[r2SCAN meta-GGA] AlLa2Ru2 [Immm, no. 71], (100) surface, 6.0 Å thick: γ_surf = 1.2 J/m2
[HSE06 hybrid DFT] BaF10Ga2Sr [C2, no. 5]: calculated band gap = 8.2 eV
[MACE-MPA-0 (machine-learned potential)] Co3MnPt3Re2V3 [P-1, no. 2]: isotropic aggregate V_S = 3.001 km/s, elastic Debye temperature θ_D = 419.5 K
[HSE06 hybrid DFT] Mg2CdZn2Se5 [I-4m2], (100) surface, 4.1 Å film: E_vac − E_VBM = 6.4 eV
[HSE12s] Ga2NbV2, thin film exposing the (001) face, thickness ≈ 10 Å, indexed as {110} in the underlying tetragonal cell, W substituted for the outermost V (remark: doubtful: the cells may be in different spin or electronic states, so their differences needn't come from the stated change): workfunction = 4.5 eV
[MACE-MPA-0+D3(BJ) (machine-learned potential)] KAgSe [P4/nmm]: cell volume per atom = 25 Å^3/atom [measured: volume 25.84 Å³/atom (diffraction)]
[SevenNet-0 (machine-learned potential)] Cl2Cs2F4Pt [I4/mmm, no. 139], (100) surface, 3.5 Å thick: γ_surf = 0.2 J/m2
[HISS] Au3SbSn2, thin film exposing the (110) face, ~13 Å thick, indexed on the ordered crystal's axes: calculated band gap = 0.0 eV
[r2SCAN meta-GGA] CeN2Sr [R-3m, no. 166], (11-20) surface, 10.8 Å thick: mean nearest-neighbor separation = 2.322 angstrom, slab thickness between the outermost nuclei = 9.179 angstrom, minimum distance between any two atoms = 2.209 angstrom
[SOGGA] Al2In2N5Sc [Cm, no. 8], In_Al⁰ (site 2 of 2), 30-atom cell, μ_i = μ_i(pure element) (remark: doubtful: it includes the strain energy of another functional's geometry): formation energy = 2.7 eV
[rev-vdW-DF2] Cl2HfO6P2 [P-3m1, no. 164] (remark: doubtful: two programs disagree under rev-vdW-DF2): hole effective mass (harmonic mean over directions) = 4.891 m_e
[DFT-LDA] Sc2ZrZn [P4/mmm], neutral Zr-on-Zn antisite, 32-atom cell: near-Fermi-level density of states (DOS, window half-width ≈ 0.4 eV) = 1.266 states/eV per atom
[HSE06 hybrid DFT] AgSr8 [I4/mmm, no. 139], (100) surface, 13.7 Å thick: workfunction = 2.6 eV
[r2SCAN meta-GGA] Br6Li2MnTl [P-1, no. 2], (100) surface, 15.6 Å thick: γ_surf = 0.1 J/m2
[PET-MAD-S 1.6 (machine-learned potential)] TaNb3As2P2 [Cm]: bulk modulus = 164 GPa
[DFT (PBEsol)] gamma-N4Si3 [Fd-3m, no. 227], Nb_Si (6-fold site), doped with 4.17% niobium: net spin magnetisation per cell = 1 Bohr magnetons, maximum local spin moment = 0.475 Bohr magnetons
[r2SCAN meta-GGA] Ba2Pd4Sb3Sn [P-4m2, no. 115], V_Ba⁰, 30-atom host supercell: near-Fermi-level density of states (DOS, window half-width ≈ 0.4 eV) = 0.516 states/eV per atom
[DFT-LDA] CdHgSe5Zn3 [Imm2, no. 44]: conduction-band effective mass = 0.04 m_e
[optB88-vdW] CaPd2GaGe [P4/nmm], neutral Ga interstitial, 30-atom cell, from the pure elements (remark: doubtful: it includes the strain energy of another functional's geometry): formation energy = 2.1 eV
[r²SCAN+rVV10] Ta4WTe10 [Cm], Bi substituting for Te (site 5 of 10), 1 in 30: substitution energy = 1.6 eV
[mTASK] AuSbSnTe3 [P21/m, no. 11], (010) surface, 6.4 Å thick: E_vac − E_VBM = 4.6 eV
[r2SCAN meta-GGA] SrCa3Pt [Pm-3m], neutral Sr vacancy, 40-atom cell: near-Fermi-level density of states (DOS, window half-width ≈ 0.4 eV) = 0.661 states/eV per atom
[DFT (PBEsol)] Pd6SiSn2, thin film exposing the (10-10) face, ~12 Å thick, indexed on the ordered crystal's axes: near-Fermi-level density of states (DOS, window half-width ≈ 0.2 eV) = 0.316 states/eV per atom
[rVV10] AuPtTi [I4mm, no. 107], (110) surface, 11.8 Å thick (remark: doubtful: it includes the strain energy of another functional's geometry): γ_surf = 1.6 J/m2